DFT results

At the HSE06 hybrid DFT level, BaCu$_4$La in P6/mmm, hexagonal (lattice fixed to that of BaLaZn$_4$) (remark: without LO-TO splitting) shows a highest phonon wavenumber at q = 0 (without LO–TO splitting) of 113 cm⁻¹.
At the M11 level, S$_5$Se$_3$Sn$_3$Ti in P3m1, trigonal shows a computed smallest direct gap of 5.473 eV.
At the r²SCAN+D3(BJ) level, S$_2$Zr in R-3m, rhombohedral (at p = 1 GPa) shows a lattice parameter a of 3.659 angstrom, a length of lattice vector c of 17.51 angstrom, a calculated density of 3.812 g/cm³, an average nearest-neighbor distance ⟨d$_{NN}$⟩ of 2.557 angstrom, a shortest S–X distance (X in the first shell) of 2.557 angstrom and a d$_{max}$ from S to its first coordination shell of 2.557 angstrom. Experimentally, S2Zr (P-3m1) at ambient pressure has a density of 3.82 g/cm³ (pycnometry).
At the HSE06 hybrid DFT level, Ag$_5$Sr in P6/mmm, hexagonal (biaxially strained by -3% in the (11-20) plane) shows a cell volume per atom of 22 Å^3/atom. As measured, unstrained Ag5Sr (P6/mmm) has a volume of 21.47 Å³/atom (diffraction).
At the HISS level, AlAs$_4$GaMgSn in I-4, tetragonal (at p = 2 GPa) shows a computed E$_g$ of 2.2 eV.
At the AM05 level, Y2MnRe3Al4C2 in Fmmm shows a magnetization M of 0.1 μB per atom.
According to r2SCAN meta-GGA, Al$_2$Fe$_6$Ga$_3$V in Immm, orthorhombic (remark: doubtful: it relaxed to a cell whose proportions differ from the given one's by over 8%) has an average DOS within approximately ±0.4 eV of the Fermi level of 0.754 states/eV per atom, a spin polarization near the Fermi level of -40.32 %, a highest phonon frequency at q = 0 for the cell used in the calculation of 338.5 cm⁻¹ and a maximum spin magnetic moment on a single atom of 2.340 μ_B.
At the HSE06 hybrid DFT level, WTi2TaC4 in R3m shows a computed E$_g$ of 0.0 eV.
According to MACE-MPA-0 (machine-learned potential), SiO2 in Cc (-0.8% biaxial strain in the (010) plane) has a strain energy of 0.496 meV per atom and a direction-averaged in-plane stress σ$_{ip}$ (positive for tension) of -0.628 GPa.
At the DFT-LDA level, BCLa$_4$Ni$_2$Zn$_2$ in I4/mmm, tetragonal shows a cell volume per atom of 21 Å^3/atom.
According to SevenNet-l3i5 (machine-learned potential), Ag$_2$Sb in Fm-3m, cubic has an incompressibility of 64 GPa.
According to PET-MAD-S 1.6+D3(BJ) (machine-learned potential), CaSe$_8$Sr$_3$ in P2, monoclinic (uniaxial [001] strain of +0.8%) (remark: without LO-TO splitting) has a highest phonon wavenumber at q = 0 (without LO–TO splitting) of 256 cm⁻¹.